NbNaO3 [R3m, No. 160]
functional: MACE-MPA-0+D3(BJ) (machine-learned potential)
average volume per atom: 12.9 Å3/atom
observed: NbNaO3 (Pbcm): volume 11.89 Å³/atom (diffraction)

Cu4Ni [R-3m, No. 166], -2.4% [0001] uniaxial strain
functional: MEAM (force field)
average volume per atom: 11.5 Å3/atom

Zr2BiLiSe6 [Pmm2, No. 25]
functional: DFT-LDA
average volume per atom: 27.7 Å3/atom

InGa3O6 [Cm, No. 8], under 4 GPa pressure
functional: PET-MAD-S 1.6+D3(BJ) (machine-learned potential)
average volume per atom: 10.5 Å3/atom